DFT results

With AM05, we obtain for ordered Mg₀.₄Cd₀.₆S (space group R3m) (-0.75% isotropic strain within the (0001) plane) an energy relative to the unstrained cell of 0.854 meV/atom and a mean in-plane stress, positive in tension of -0.744 GPa.
Calculations on cubic perovskite FeBaO₃ (+2.4% isotropic strain within the (111) plane) with HSE06 yield a magnetic moment of 0.80 μB per atom. When unstrained FeBaO3 (cubic perovskite, Pm-3m) is measured, the saturation moment per atom is 0.7 μB (powder, in a saturating field, magnetisation).
Calculations on the manganese rhodium germanide Mn₂RhGe (space group P4/mmm) with r²SCAN+rVV10 yield a volume of 14.0 Å³ per atom.
Calculations on Pd2AuSn2 (space group P3m1) with PBEsol yield a density of states within about 0.2 eV of the Fermi level of 0.348 states/eV per atom, a Drude plasma energy (mean over directions) of 4.957 eV, a Drude plasma energy (in the basal plane) of 5.417 eV, a Drude plasma energy (along c) of 3.877 eV, a resistivity times mean free path, ρλ (mean over directions) of 16.90 10⁻¹⁶ Ω m² and a resistivity times mean free path, ρλ (in the basal plane) of 14.68 10⁻¹⁶ Ω m².
With optB88-vdW, we obtain for VZn (space group P21/m) a density of states within about 0.2 eV of the Fermi level of 0.900 states/eV per atom.
With MACE-MPA-0 (machine-learned potential), we obtain for ZrZn₆ intermetallic (space group Fm3̄m) (remark: without LO-TO splitting) a highest zone-center phonon of 203 cm⁻¹.
With r²SCAN, we obtain for the nickel zinc tin oxide NiZnSn₂O₆ (space group R3) a volume of 11.2 Å³ per atom.
Calculations on Sc₄HfCu intermetallic (space group P4/mmm) with r²SCAN yield a volume of 22.0 Å³ per atom.